Simulation summary

| Formula | Symmetry | Case | Theory | Remark | ω_max(Γ) [cm^-1] | expt. |
|---|---|---|---|---|---|---|
| CaVZnF6 | P312 | +1.2% biaxial strain in the (0001) plane | MACE-MPA-0 (machine-learned potential) | without LO-TO splitting | 416 | - |
| CdCuTeF | P4/nmm | - | GGA-PBEsol | without LO-TO splitting | 284 | - |
| germanium ditelluride (GeTe2) | P-3m1 | - | HSE06 | without LO-TO splitting | 164 | - |
| PbSe | I4/mmm | at 2 GPa | rVV10 | without LO-TO splitting | 150 | - |
| orthorhombic platinum silicide | - | +6.75% shear strain between [010] and [100] | r²SCAN | without LO-TO splitting | 418 | - |
| Mg2BN2Br | C2/c | at 8 GPa | GGA-PBEsol | without LO-TO splitting | 1803 | - |
| MnZn12 | Im-3 | on the lattice of MnAl12 | SevenNet-l3i5 (machine-learned potential) | without LO-TO splitting | 196 | - |
| CsNaPH | P3m1 | at 3 GPa | GGA-PBEsol | without LO-TO splitting | 2154 | - |
| ordered Hg0.75Zn0.25Te | Pm | -3.6% uniaxial strain along [100], other dimensions held | PET-MAD-S 1.6+D3(BJ) (machine-learned potential) | without LO-TO splitting | 193 | - |
| W2IrPt | Cmmm | - | PET-OMAD-S (machine-learned potential) | without LO-TO splitting | 187 | - |
| Pd2RhAl | P4/mmm | - | HISS | without LO-TO splitting | 255 | - |
| Rb3AgI2 | Immm | - | PET-MAD-S 1.6 (machine-learned potential) | without LO-TO splitting | 82 | - |
| ZB gallium arsenide | - | +3.6% uniaxial strain along [111], other dimensions held | GFN1-xTB (tight binding) | without LO-TO splitting | 204 | unstrained GaAs (F-43m): highest zone-centre phonon 269.1 cm⁻¹ (polycrystal, 295 K, micro-Raman) |
| LiAuMoO4 | I-4 | - | r²SCAN | without LO-TO splitting | 870 | - |
| BaGa | R-3m | -1.5% uniaxial strain along [11-20] | GGA-PBEsol | without LO-TO splitting | 219 | - |
| calcium disulfide (CaS2) | I4/mcm | - | GGA-PBEsol | without LO-TO splitting | 481 | - |
| NaTbO2 | I4_1/amd | - | GGA-PBEsol | without LO-TO splitting | 391 | - |
| Ba3Lu4O9 | R32 | - | r²SCAN | without LO-TO splitting | 690 | - |
| Sn2HfTe6 | C2/m | - | rVV10 | without LO-TO splitting | 154 | - |
| VTl2F4 | I4/mmm | - | r²SCAN | without LO-TO splitting | 462 | - |
| In2BNP2 | Cm | -0.75% uniaxial strain along [001] | r²SCAN | without LO-TO splitting | 927 | - |
| CsLiZnS2 | I-4m2 | - | r2SCAN+D3(BJ) | without LO-TO splitting | 425 | - |
| CaNiSi | P4/nmm | - | PET-OMat-S (machine-learned potential) | without LO-TO splitting | 315 | - |
| In7P2As2Sb3 | R3m | -1.2% uniaxial strain along [0001] | r²SCAN | without LO-TO splitting | 311 | - |